monoclinic Mo2V2O11 in C2, No. 5 / a learned potential, harmonic, on a structure that the potential relaxed and DFT didn't / minimum optical mode frequency at Γ from a machine-learning force field (MLFF, imaginary modes negative): 69 cm⁻¹ / MLIP highest zone-center phonon frequency without the non-analytical correction: 994 cm⁻¹ / minimum phonon frequency over cell-doubling q-points with a machine-learned interatomic potential (negative values denote imaginary frequencies): -76 cm⁻¹ / largest imaginary phonon frequency from a machine-learning potential (given as negative, 0 if none): -76 cm⁻¹ / upper limit of the phonon spectrum predicted by an ML potential: 1060 cm⁻¹
monoclinic AlBiB2O6 in C2, No. 5 / a learned potential, harmonic, on a structure that the potential relaxed and DFT didn't / minimum optical mode frequency at Γ from a machine-learning force field (MLFF, imaginary modes negative): 114 cm⁻¹ / MLIP highest zone-center phonon frequency without the non-analytical correction: 1456 cm⁻¹ / minimum phonon frequency over cell-doubling q-points with a machine-learned interatomic potential (negative values denote imaginary frequencies): 24 cm⁻¹ / largest imaginary phonon frequency from a machine-learning potential (given as negative, 0 if none): 0 cm⁻¹ / upper limit of the phonon spectrum predicted by an ML potential: 1530 cm⁻¹ / first moment of the normalised phonon DOS from a machine-learned potential: 549 cm⁻¹
monoclinic Zr5Ba5Ge2S19 in P2_1/m, No. 11 / a learned potential, harmonic, on a structure that the potential relaxed and DFT didn't / minimum optical mode frequency at Γ from a machine-learning force field (MLFF, imaginary modes negative): 25 cm⁻¹ / MLIP highest zone-center phonon frequency without the non-analytical correction: 455 cm⁻¹ / minimum phonon frequency over cell-doubling q-points with a machine-learned interatomic potential (negative values denote imaginary frequencies): 14 cm⁻¹ / largest imaginary phonon frequency from a machine-learning potential (given as negative, 0 if none): 0 cm⁻¹ / upper limit of the phonon spectrum predicted by an ML potential: 460 cm⁻¹ / first moment of the normalised phonon DOS from a machine-learned potential: 188 cm⁻¹
LiSr2Bi in Fm-3m, element: Sr / PET-MAD, harmonic (on a structure that the potential relaxed and DFT didn't) / minimum optical mode frequency at Γ from a machine-learning force field (MLFF, imaginary modes negative): 66 cm⁻¹ / MLIP highest zone-center phonon frequency without the non-analytical correction: 214 cm⁻¹ / minimum phonon frequency over cell-doubling q-points with a machine-learned interatomic potential (negative values denote imaginary frequencies): -39 cm⁻¹ / largest imaginary phonon frequency from a machine-learning potential (given as negative, 0 if none): -41 cm⁻¹ / upper limit of the phonon spectrum predicted by an ML potential: 214 cm⁻¹
tetragonal RuTcTaSb in P4/nmm, No. 129, element: Sb / a learned potential, harmonic, on a structure that the potential relaxed and DFT didn't / minimum optical mode frequency at Γ from a machine-learning force field (MLFF, imaginary modes negative): -74 cm⁻¹ / MLIP highest zone-center phonon frequency without the non-analytical correction: 237 cm⁻¹ / minimum phonon frequency over cell-doubling q-points with a machine-learned interatomic potential (negative values denote imaginary frequencies): -100 cm⁻¹ / largest imaginary phonon frequency from a machine-learning potential (given as negative, 0 if none): -112 cm⁻¹ / upper limit of the phonon spectrum predicted by an ML potential: 241 cm⁻¹
tetragonal Cu2LiP2 in I4/mmm, No. 139, element: Li / a learned potential, harmonic, on a structure that the potential relaxed and DFT didn't / minimum optical mode frequency at Γ from a machine-learning force field (MLFF, imaginary modes negative): 96 cm⁻¹ / MLIP highest zone-center phonon frequency without the non-analytical correction: 540 cm⁻¹ / minimum phonon frequency over cell-doubling q-points with a machine-learned interatomic potential (negative values denote imaginary frequencies): 56 cm⁻¹ / largest imaginary phonon frequency from a machine-learning potential (given as negative, 0 if none): 0 cm⁻¹ / upper limit of the phonon spectrum predicted by an ML potential: 540 cm⁻¹ / first moment of the normalised phonon DOS from a machine-learned potential: 210 cm⁻¹
hexagonal SnRhLu in P-62m, No. 189, element: Sn / a learned potential, harmonic, on a structure that the potential relaxed and DFT didn't / minimum optical mode frequency at Γ from a machine-learning force field (MLFF, imaginary modes negative): 80 cm⁻¹ / MLIP highest zone-center phonon frequency without the non-analytical correction: 191 cm⁻¹ / minimum phonon frequency over cell-doubling q-points with a machine-learned interatomic potential (negative values denote imaginary frequencies): -46 cm⁻¹ / largest imaginary phonon frequency from a machine-learning potential (given as negative, 0 if none): -46 cm⁻¹ / upper limit of the phonon spectrum predicted by an ML potential: 208 cm⁻¹
orthorhombic Nb2Sr2O7 in Ima2, No. 46 / a learned potential, harmonic, on a structure that the potential relaxed and DFT didn't / minimum optical mode frequency at Γ from a machine-learning force field (MLFF, imaginary modes negative): 55 cm⁻¹ / MLIP highest zone-center phonon frequency without the non-analytical correction: 889 cm⁻¹ / minimum phonon frequency over cell-doubling q-points with a machine-learned interatomic potential (negative values denote imaginary frequencies): 52 cm⁻¹ / largest imaginary phonon frequency from a machine-learning potential (given as negative, 0 if none): 0 cm⁻¹ / upper limit of the phonon spectrum predicted by an ML potential: 918 cm⁻¹ / first moment of the normalised phonon DOS from a machine-learned potential: 337 cm⁻¹ [measured: Nb2Sr2O7 (Cmc21): highest zone-centre phonon 864.9 cm⁻¹ (300 K, Raman scattering)]
tetragonal RuBaSb3 in I4mm, No. 107, element: Sb / a learned potential, harmonic, on a structure that the potential relaxed and DFT didn't / minimum optical mode frequency at Γ from a machine-learning force field (MLFF, imaginary modes negative): 83 cm⁻¹ / MLIP highest zone-center phonon frequency without the non-analytical correction: 213 cm⁻¹ / minimum phonon frequency over cell-doubling q-points with a machine-learned interatomic potential (negative values denote imaginary frequencies): 51 cm⁻¹ / largest imaginary phonon frequency from a machine-learning potential (given as negative, 0 if none): 0 cm⁻¹ / upper limit of the phonon spectrum predicted by an ML potential: 225 cm⁻¹ / first moment of the normalised phonon DOS from a machine-learned potential: 122 cm⁻¹
hexagonal BiCdSrH in P6_3mc, No. 186, element: Sr / PET-OMAD, harmonic, on a structure that the potential relaxed and DFT didn't / minimum optical mode frequency at Γ from a machine-learning force field (MLFF, imaginary modes negative): 38 cm⁻¹ / MLIP highest zone-center phonon frequency without the non-analytical correction: 1220 cm⁻¹ / minimum phonon frequency over cell-doubling q-points with a machine-learned interatomic potential (negative values denote imaginary frequencies): 26 cm⁻¹ / largest imaginary phonon frequency from a machine-learning potential (given as negative, 0 if none): 0 cm⁻¹ / upper limit of the phonon spectrum predicted by an ML potential: 1220 cm⁻¹ / first moment of the normalised phonon DOS from a machine-learned potential: 241 cm⁻¹
tetragonal AgLiBr2 in P-4m2, No. 115 / a learned potential, harmonic, on a structure that the potential relaxed and DFT didn't / minimum optical mode frequency at Γ from a machine-learning force field (MLFF, imaginary modes negative): 39 cm⁻¹ / MLIP highest zone-center phonon frequency without the non-analytical correction: 318 cm⁻¹ / minimum phonon frequency over cell-doubling q-points with a machine-learned interatomic potential (negative values denote imaginary frequencies): 19 cm⁻¹ / largest imaginary phonon frequency from a machine-learning potential (given as negative, 0 if none): 0 cm⁻¹ / upper limit of the phonon spectrum predicted by an ML potential: 361 cm⁻¹ / first moment of the normalised phonon DOS from a machine-learned potential: 142 cm⁻¹
hexagonal Ta3K2O4F9 in P-6m2, No. 187 / a learned potential, harmonic, on a structure that the potential relaxed and DFT didn't / minimum optical mode frequency at Γ from a machine-learning force field (MLFF, imaginary modes negative): -19 cm⁻¹ / MLIP highest zone-center phonon frequency without the non-analytical correction: 897 cm⁻¹ / minimum phonon frequency over cell-doubling q-points with a machine-learned interatomic potential (negative values denote imaginary frequencies): -27 cm⁻¹ / largest imaginary phonon frequency from a machine-learning potential (given as negative, 0 if none): -27 cm⁻¹ / upper limit of the phonon spectrum predicted by an ML potential: 978 cm⁻¹
orthorhombic CuCsSe in Cmcm, No. 63, element: Cs / PET-MAD, harmonic (on a structure that the potential relaxed and DFT didn't) / minimum optical mode frequency at Γ from a machine-learning force field (MLFF, imaginary modes negative): 22 cm⁻¹ / MLIP highest zone-center phonon frequency without the non-analytical correction: 303 cm⁻¹ / minimum phonon frequency over cell-doubling q-points with a machine-learned interatomic potential (negative values denote imaginary frequencies): 17 cm⁻¹ / largest imaginary phonon frequency from a machine-learning potential (given as negative, 0 if none): 0 cm⁻¹ / upper limit of the phonon spectrum predicted by an ML potential: 305 cm⁻¹ / first moment of the normalised phonon DOS from a machine-learned potential: 106 cm⁻¹
cubic Ni3Zr3Sb4 in I-43d, No. 220, element: Sb / a learned potential, harmonic, on a structure that the potential relaxed and DFT didn't / minimum optical mode frequency at Γ from a machine-learning force field (MLFF, imaginary modes negative): 95 cm⁻¹ / MLIP highest zone-center phonon frequency without the non-analytical correction: 287 cm⁻¹ / minimum phonon frequency over cell-doubling q-points with a machine-learned interatomic potential (negative values denote imaginary frequencies): 68 cm⁻¹ / largest imaginary phonon frequency from a machine-learning potential (given as negative, 0 if none): 0 cm⁻¹ / upper limit of the phonon spectrum predicted by an ML potential: 288 cm⁻¹ / first moment of the normalised phonon DOS from a machine-learned potential: 166 cm⁻¹
rhombohedral Sr3KSbO6 in R-3c, No. 167, element: Sb / a learned potential, harmonic, on a structure that the potential relaxed and DFT didn't / minimum optical mode frequency at Γ from a machine-learning force field (MLFF, imaginary modes negative): 82 cm⁻¹ / MLIP highest zone-center phonon frequency without the non-analytical correction: 619 cm⁻¹ / minimum phonon frequency over cell-doubling q-points with a machine-learned interatomic potential (negative values denote imaginary frequencies): 61 cm⁻¹ / largest imaginary phonon frequency from a machine-learning potential (given as negative, 0 if none): 0 cm⁻¹ / upper limit of the phonon spectrum predicted by an ML potential: 628 cm⁻¹ / first moment of the normalised phonon DOS from a machine-learned potential: 294 cm⁻¹
monoclinic Mo2Nb2O11 in C2, No. 5 / a learned potential, harmonic, on a structure that the potential relaxed and DFT didn't / minimum optical mode frequency at Γ from a machine-learning force field (MLFF, imaginary modes negative): 53 cm⁻¹ / MLIP highest zone-center phonon frequency without the non-analytical correction: 988 cm⁻¹ / minimum phonon frequency over cell-doubling q-points with a machine-learned interatomic potential (negative values denote imaginary frequencies): -60 cm⁻¹ / largest imaginary phonon frequency from a machine-learning potential (given as negative, 0 if none): -60 cm⁻¹ / upper limit of the phonon spectrum predicted by an ML potential: 1050 cm⁻¹